DFT results

* NiB (Cmcm): WC mean density of states in a window of roughly ±0.2 eV centred on E_F 0.284 states/eV per atom, ⟨v_F⟩ 4.752 10⁵ m/s
* monoclinic Ga6PSb5 (Cm, #8): PET-OMAD-S (machine-learned potential) K_0 52 GPa
* rhombohedral VNbC2 (R-3m, #166): DFT-PBEsol ΔE_f -0.53 eV atom⁻¹
* monoclinic SnHfMg4O8 (C2/m, #12): MACE-MPA-0 (machine-learned potential) lowest zone-center optical phonon frequency (negative if imaginary) 95.21 cm^-1
* Ni3CuIn2 (P-6m2): AM05 average volume per atom 13.7 Å^3/atom
* trigonal Ga8SeS7 (P3m1, #156), P = 2 GPa: HSE06@PBE theoretical bandgap 1.97 eV
* monoclinic Ge3SiO8 (C2/m, #12), under uniaxial strain of -2.4% in the [100] direction: PET-OMAD-S (machine-learned potential) ΔE vs. the undeformed cell 3.591 meV/atom, applied uniaxial stress (σ > 0 for tension) -5.417 GPa
* Mn2PtGa (Pmmm), -2% uniaxial strain along [010]: MACE-MPA-0 (machine-learned potential) average volume per atom 14.3 Å^3/atom
* hexagonal Mo5Si3 (P63/mcm, #193): DFT-r2SCAN average volume per atom 14.4 Å^3/atom; vs lab value: Mo5Si3 (I4/mcm): volume 14.17 Å³/atom (diffraction)
* tetragonal Ni3Pt2CoSi6 (P4mm, #99), (001) plane strained biaxially by -1%: DFT-PBEsol lattice strain perpendicular to the (001) planes 0.755 %
* triclinic GaInSc2O6 (P1, #1), ordering with P1 symmetry, 50% of pairs unlike: DFT-PBE (remark: doubtful: the cells may differ in a second way, such as a distortion that only some of them made, so their differences needn't come from the stated change) theoretical bandgap 2.65 eV
* monoclinic PdPt3GeSi3 (Pm, #6): rev-vdW-DF2 theoretical bandgap 0.00 eV
* Mo3SSe3Te2, sheet, +0.5% biaxial strain in its plane: Stillinger-Weber (force field) ΔE vs. the undeformed cell 0.610 meV/atom, average in-plane stress σ_2D (+ tensile, − compressive) 0.588 N/m
* tetragonal Al2GaInN4 (I-4, #82), P = 10 GPa: DFT-PBEsol average volume per atom 11.2 Å^3/atom
* tetragonal VAg2GeO5 (P4/nmm, #129): PBE+U a-axis length 6.703 angstrom, c lattice constant 5.566 angstrom
* 2H-Ag, under uniaxial strain of -1% in the [0001] direction: SCC-DFTB (tight binding) (remark: without LO-TO splitting) highest phonon wavenumber at q = 0 (without LO–TO splitting) 105 cm^-1